DFT results

EAM (force field) run on hexagonal close-packed Mg finished: volume = 22.8 Å3/atom; vs lab value: volume 23.24 Å³/atom (diffraction)